First-principles data

Compound & Symmetry & Case & measured & Theory & Computed bandgap energy [eV] \\
\hline
ordered Mg$_{0.5}$Zn$_{0.5}$Se & Pmn2$_1$ & - & - & HSE06 & 2.89 \\
CdMg$_2$O$_3$ & P-3m1 & - & - & HSE06 & 3.47 \\
Hf$_2$N$_2$Se & Immm & - & - & HSE12 & 3.24 \\
In$_2$Te & Cmcm & biaxial ε$_∥$ = +1%, (100) plane & - & HSE06 & 0.00 \\
KNbO3 & P4mm & -4.5% uniaxial strain along [001], other dimensions held & - & optB88-vdW & 1.45 \\
S$_3$Sn$_2$TaTe$_3$ & P3m1 & - & - & HSE12s & 0.00 \\
CTaTi & Pmmn & using the ZrTiC cell parameters & - & PBEsol & 0.00 \\
CuFePd$_2$ & P4/mmm & uniaxially strained by +1.5% along [001] & - & r2SCAN+rVV10 & 0.00 \\
In2AlAs3 & Cm & - & - & WC & 0.00 \\
BeCdSSe & P-4m2 & - & - & PBEsol & 1.68 \\
AlAs$_4$GaIn$_2$ & I-42m & - & - & r2SCAN+rVV10+SOC & 0.64 \\
wurtzite ZnTe & P63mc & +1.2% biaxial strain in the (10-10) plane & ZnTe (P63mc): band gap = 2.3 eV (nanostructure, micro-photoluminescence of single nanowires at room temperature) & vdW-DF3-opt1 & 1.04 \\
Ga2Si & C2/m & on the lattice of Ga2Al & - & HSE06 & 0.00 \\
CN$_3$Ta$_2$Ti$_2$ & Pm & using the Ta$_2$W$_2$CN$_3$ cell parameters & - & LDA & 0.00 \\
HfPtS$_8$Sn$_2$ & C2/m & biaxial ε$_∥$ = -1.5%, (100) plane & - & r2SCAN & 0.94 \\
ordered CdSe$_{0.2}$Te$_{0.8}$ & Imm2 & - & CdSe0.2Te0.8 (alloy, F-43m): band gap = 1.43 eV (photoluminescence) & GW (G0W0@r2SCAN) & 1.42 \\